Simulation summary

- Cd2SSe (I41/amd), P = 2 GPa: GGA-PBEsol lowest ω_opt(Γ) (< 0 if imaginary) 46.00 cm⁻¹
- Nb3SeS5 (R3): GFN1-xTB (tight binding) (remark: doubtful: it relaxed to a cell whose proportions differ from the given one's by over 8%) theoretical energy gap 0.00 eV
- ScGe2GaSe5 (P3m1): r²SCAN+rVV10 formation energy per atom -0.74 eV/atom
- SrCa2F6 (P-31m), +1.6% biaxial (0001) strain at constant perpendicular cell length: PET-OMat-S (machine-learned potential) lowest ω_opt(Γ) (< 0 if imaginary) 96.49 cm⁻¹
- Ba2AuIn3 (Cm): GGA-PBEsol density of states within about 0.2 eV of the Fermi energy 0.722 states/eV per atom
- TiSi2 (P6422): LDA V/N 13.6 Å^3/atom; vs measured: TiSi2 (Fddd): volume 14.14 Å³/atom (diffraction)
- ScHf3Zr (Cm): GGA-PBEsol formation energy per atom 0.06 eV/atom
- TiRuCoGa (F-43m), at 4 GPa: HISS V/N 12.5 Å^3/atom
- Ir7Sn (Fm-3m): HSE06 formation energy per atom -0.02 eV/atom
- chalcopyrite CuAlSe2: rev-vdW-DF2 (remark: doubtful: it includes the strain energy of another functional's geometry) formation energy per atom -0.63 eV/atom
- Mo3SnS7Te (P3m1): r²SCAN+D3(BJ) density of states within about 0.4 eV of the Fermi energy 0.082 states/eV per atom
- ScW2B4 (Immm): r²SCAN+rVV10+SOC density of states within about 0.2 eV of the Fermi energy 0.189 states/eV per atom
- Ag2HgGeSSe3 (Cm), (001)-plane biaxial strain: +1%: r²SCAN lowest ω_opt(Γ) (< 0 if imaginary) 18.24 cm⁻¹
- HfGaAl2 (P4/mmm): SG4 density of states within about 0.2 eV of the Fermi energy 0.445 states/eV per atom, VRH shear modulus G 56.20 GPa, Young's modulus E in the Hill approximation 143.9 GPa, single-crystal elastic constant C11 177.7 GPa, single-crystal elastic constant C12 86.16 GPa, single-crystal elastic constant C13 75.94 GPa
- RuAu5 (Cmmm): LDA density of states within about 0.2 eV of the Fermi energy 1.002 states/eV per atom, highest spin magnetic moment among all atomic sites 0.001 Bohr magnetons, spin polarisation in the vicinity of the Fermi level -28.50 %
- Sr5CaGe2O2 (I4/mmm): MACE-MPA-0 (machine-learned potential) VRH shear modulus G 39.13 GPa, Young's modulus E in the Hill approximation 93.36 GPa, highest Γ-point phonon frequency of the simulation cell 325.9 cm⁻¹, isotropic Poisson ratio (VRH) 0.193, longitudinal sound velocity vl (polycrystalline) 4.860 km s⁻¹, isotropic aggregate VS 2.998 km s⁻¹
- HfZrNi2 (Amm2): vdW-DF3-opt1 theoretical energy gap 0.00 eV
- TaV3C4 (Pm-3m): HSE06 V/N 9.4 Å^3/atom
- AgBS2 (I-42d): GGA-PBEsol θD from the mean sound velocity 284.1 K
- Hf2N2O (I4/mmm): r²SCAN (remark: doubtful: two programs disagree under PBEsol) mean coefficient of linear thermal expansion at T = 300 K 0.755 ppm/°C, thermodynamic Grüneisen parameter γth at 300 K 0.217
- BaTl2 (Imma): GGA-PBEsol theoretical energy gap 0.00 eV
- Ta3MnRh4 (I4/mmm): HSE06 magnetic moment per atom 0.53 μB per atom
- AgCu4Sn (F-43m): HSE06 density of states within about 0.2 eV of the Fermi energy 0.339 states/eV per atom
- Ta2TiNi (P4mm): HSE06 (remark: doubtful: it includes the strain energy of another functional's geometry) formation energy per atom -0.09 eV/atom